DFT results

| compound | space group | method | result | expt. |
|---|---|---|---|---|
| PdLiH | #187 | PBEsol | atomic volume 11.0 A^3/atom | - |
| Ruddlesden-Popper Ba2ZrO4 | I4/mmm | the Bethe-Salpeter equation (on r²SCAN's bands) | lowest singlet exciton binding energy from the Bethe–Salpeter equation 0.472 eV; energy of the first bright exciton relative to the lowest singlet exciton 242 meV; total oscillator strength per unit volume of the lowest-energy bright exciton 0.91 per nm³; energy of the lowest singlet exciton relative to the lowest triplet 6.7 meV | - |
| PbSrSiS4 | #62 | r²SCAN | density ρ 4.14 g/cm³; signed distance to the hull of all other phases (positive above) 46 meV per atom; cohesive energy of the solid 4.25 eV per atom | - |
| NiHfAs | #62 | PBE | atomic volume 15.3 A^3/atom | - |
| SrBaAs2 | #194 | r²SCAN+rVV10 with independent particles and r²SCAN+rVV10's gap, at long wavelengths | long-wavelength birefringence in the independent-particle approximation 0.514; index of refraction n(λ → ∞) at the independent-particle level 3.08 | - |
| Bi5Na2 | #127 | r²SCAN+rVV10 | atomic volume 29.6 A^3/atom | - |
| magnesium molybdate (MgMoO4) | #113 | BEEF-vdW | atomic volume 11.4 A^3/atom | MgMoO4 (C2/m): volume 13.23 Å³/atom (293 K, diffraction) |
| Zr5Ge3B | #12 | r²SCAN | density ρ 6.79 g/cm³; signed distance to the hull of all other phases (positive above) 171 meV per atom; cohesive energy of the solid 5.89 eV per atom; density of states at the Fermi energy 0.58 per eV per atom | - |